DFT results

CrPt4RhP in P4/mmm was studied in PBEsol+SOC, where its magnetic moment equals 0.36 μB/atom.
Within DFT-LDA, RbCaVI2Cl4 in C2 (spins ferromagnetic) is found to have a magnetic moment of 0.22 μB/atom.
Within r²SCAN, Ce2O2S in P-3m1 is found to have a magnetic moment of 0.40 μB/atom.
Ni6Pd3Pt in Pm, no. 6 (54% unlike-species pairs, Pm ordering) was studied in GGA-PBEsol, where its magnetic moment equals 0.54 μB/atom.
FeIn3Zr2 in P63/mmc, no. 194 (with the lattice vectors of Zr2FeAl3) was studied in LDA+SOC, where its magnetic moment equals 0.02 μB/atom.
CoFe2Ni5 in Pmmm, no. 47 was studied in GGA-PBEsol, where its magnetic moment equals 1.27 μB/atom.
Within GGA-PBEsol, Mn3Fe6Ni4Pt2 in P-1 (remark: doubtful) is found to have a magnetic moment of 0.65 μB/atom.
Al5Mn2Mo in I4/mmm, no. 139 (-1.5% strain applied along the [100] axis) was studied in GGA-PBEsol, where its magnetic moment equals 0.50 μB/atom.
elpasolite Cl6Cs2NaSm was studied in r²SCAN-L, where its magnetic moment equals 0.50 μB/atom.
Co5Ir in P4/mmm, no. 123 (-0.5% biaxial strain parallel to (001)) was studied in PBEsol+SOC, where its magnetic moment equals 1.27 μB/atom.
ZnCoCr3AlSe8 in R3m was studied in GGA-PBEsol (remark: not the ground state), where its magnetic moment equals 0.81 μB/atom.
Within PBEsol+SOC, GaIr2Mn in Fm-3m, no. 225 is found to have a magnetic moment of 1.00 μB/atom.
Within DFT-LDA, CoNi in P-3m1, no. 164 is found to have a magnetic moment of 1.11 μB/atom. When CoNi (alloy, Fm-3m) is measured, the saturation moment per atom is 1.235 μB (magnetic induction).
AsAuC2Mn4 in P-6m2, no. 187 was studied in GGA-PBEsol, where its magnetic moment equals 1.01 μB/atom.
Within GGA-PBEsol, Mn7Pd9 in I4/mmm, no. 139 (at p = 9 GPa) (remark: not the ground state) is found to have a magnetic moment of 1.90 μB/atom.
Within GGA-PBEsol, Fe2GeSbZr2 in I-42d, no. 122 is found to have a magnetic moment of 0.50 μB/atom.
Fe6Ge6Hf in P6/mmm, no. 191 was studied in AM05, where its magnetic moment equals 0.60 μB/atom.
Within HISS, CoFe5Rh2 in I4/mmm, no. 139 (-0.75% biaxial strain parallel to (001)) is found to have a magnetic moment of 2.41 μB/atom.
Within r²SCAN, ZnFe2O4 in I41/amd is found to have a magnetic moment of 0.00 μB/atom.
BaErO8P2 in P-3m1, no. 164 was studied in r²SCAN, where its magnetic moment equals 0.33 μB/atom.
Within r²SCAN, Ca3IrO6 in Fm-3m (remark: doubtful: the run may have ended in a false, metastable or unconverged electronic or spin state) is found to have a magnetic moment of 0.00 μB/atom.
Co2Ga2Ir2MnZn in P4mm, no. 99 was studied in HISS, where its magnetic moment equals 1.00 μB/atom.
Co2La2NiPt in Pmma, no. 51 (100% unlike-species pairs, Pmma ordering) was studied in GAM, where its magnetic moment equals 0.34 μB/atom.
Within GGA-PBEsol, Au3Ti2 in Cmcm, no. 63 is found to have a magnetic moment of 0.27 μB/atom.
Within TPSSh, CaCl6Mn in R-3, no. 148 is found to have a magnetic moment of 0.38 μB/atom.
Within r²SCAN, AlF7MnTl2 in Imma, no. 74 is found to have a magnetic moment of 0.00 μB/atom.
F6IrNa in R-3m, no. 166 was studied in HSE, where its magnetic moment equals 0.25 μB/atom.
Fe2Mn3Pt in P3m1, no. 156 was studied in revTPSS (remark: not the ground state), where its magnetic moment equals 2.78 μB/atom.
GdNbO4 in C2/c (+3% biaxial strain in the (001) plane) was studied in PBEsol+U+SOC, where its magnetic moment equals 1.16 μB/atom.
Within GGA-PBEsol, Ru2Co3Ni in Pm is found to have a magnetic moment of 0.72 μB/atom.
Co3Ir in Imm2, no. 44 was studied in HSE, where its magnetic moment equals 1.69 μB/atom.
Al3CeFe2 in P6/mmm, no. 191 was studied in LDA+SOC (remark: not the ground state), where its magnetic moment equals 0.28 μB/atom.